Simulation summary

We ran vdW-DF2 on Li$_2$ScTa (#25) (+1.5% strain applied along the [100] axis) and found that its volume is 19.8 Å^3/atom. We ran GGA-PBE on HfZr$_2$GeS$_8$ (#115) and found that its volume is 20.7 Å^3/atom. When SiTi (Fm-3m) is calculated with GGA-PBE, the volume is 16.5 Å^3/atom. When Ti (titanium) (#191) is calculated with MEAM (force field), the volume is 17.7 Å^3/atom. When Ti (P63/mmc) is measured, the volume is 17.64 Å³/atom (diffraction). We ran DFT-LDA on cubic barium zirconium oxide (-0.8% strain applied along the [111] axis) and found that its volume is 14.4 Å^3/atom. In the lab, unstrained BaZrO3 (Pm-3m) shows a volume of 14.73 Å³/atom (diffraction). We ran MACE-MPA-0 (machine-learned potential) on YTiGe (#129) (+2.4% (001) biaxial strain) and found that its volume is 21.6 Å^3/atom. Measurements on unstrained YTiGe (P4/nmm) find a volume of 20.85 Å³/atom (diffraction). When InGa$_2$AlS$_6$ (#146) is calculated with GGA-PBEsol, the volume is 18.7 Å^3/atom. We ran GGA-PBE on Hg$_3$Bi$_2$ (#164) and found that its volume is 30.5 Å^3/atom. We ran PET-MAD-S 1.6+D3(BJ) (machine-learned potential) on tetragonal Ru2Si3 (P-4c2) (-1.5% uniaxial strain along [001]) and found that its volume is 13.5 Å^3/atom. When unstrained Ru2Si3 (P-4c2) is measured, the volume is 13.47 Å³/atom (diffraction). When WMoTe$_4$ (#6) (+1% (001) biaxial strain) is calculated with PBE+D3(BJ), the volume is 24.5 Å^3/atom. When merenskyite (palladium ditelluride) (at a pressure of 4 GPa) is calculated with GGA-PBE, the volume is 24.4 Å^3/atom. Measurements on PdTe2 (P-3m1) at ambient pressure find a volume of 23.90 Å³/atom (113 K, diffraction). We ran GGA-PBE on InAlAsSb (#160) and found that its volume is 29.7 Å^3/atom. When As$_2$P$_5$I$_3$ (#8) (at a pressure of 2 GPa) is calculated with DFT-LDA, the volume is 23.0 Å^3/atom. When half-Heusler MgCuBi is calculated with GGA-PBEsol, the volume is 21.2 Å^3/atom. We ran PW91 on CdZnSSe (#160) and found that its volume is 24.8 Å^3/atom. We ran DFT-LDA on MgHfAs$_2$ (#166) and found that its volume is 19.6 Å^3/atom. When InAlAs$_2$ (#31) is calculated with SevenNet-l3i5+D3(BJ) (machine-learned potential), the volume is 25.5 Å^3/atom. We ran PET-OMat-S (machine-learned potential) on LiFeHf$_2$O$_6$ (#146) and found that its volume is 11.6 Å^3/atom. We ran GGA-PBE on w-BN (P63mc) (-1% biaxial strain in the (10-10) plane) and found that its volume is 5.9 Å^3/atom. As measured, unstrained BN (F-43m) has a volume of 5.91 Å³/atom (diffraction). When InAl$_2$AsSb$_2$ (#8) is calculated with r²SCAN, the volume is 28.8 Å^3/atom. When Hf$_2$Mo$_3$N$_5$ (#139) is calculated with GGA-PBEsol, the volume is 10.5 Å^3/atom. When Tb$_8$Gd$_4$Co$_5$Bi (#71) is calculated with PBE+U, the volume is 25.2 Å^3/atom. When Nb$_2$CoNiSi$_2$ (#166) is calculated with vdW-DF-cx, the volume is 15.2 Å^3/atom. When SnGeSi2O8 (Pm) is calculated with SevenNet-0 (machine-learned potential), the volume is 9.5 Å^3/atom. When Ga$_4$AlAs$_4$Sb (#44) (-2.4% strain applied along the [001] axis) is calculated with PET-MAD-S 1.6 (machine-learned potential), the volume is 23.8 Å^3/atom. We ran GGA-PBE on SrAl$_2$TiO$_6$ (#44) and found that its volume is 10.5 Å^3/atom. We ran PET-OMAD-S (machine-learned potential) on Sn$_8$STe$_7$ (#47) (-1% (100) biaxial strain) and found that its volume is 29.7 Å^3/atom. We ran r²SCAN on rock-salt HfN (Fm-3m) and found that its volume is 11.5 Å^3/atom. Experiment gives it a volume of 11.53 Å³/atom (diffraction). We ran GGA-PBEsol on SnPbZrTiO$_6$ (#44) (+1.2% (001) biaxial strain) and found that its volume is 13.4 Å^3/atom. We ran SevenNet-l3i5 (machine-learned potential) on Sr$_2$SbNbO$_6$ (#123) and found that its volume is 14.5 Å^3/atom. We ran DFT-LDA on MgSnP$_2$C$_2$ (#25) (remark: doubtful: it relaxed to a cell whose proportions differ from the given one's by over 8%) and found that its volume is 18.0 Å^3/atom. We ran r²SCAN on HfSnO$_4$ (#166) and found that its volume is 10.8 Å^3/atom.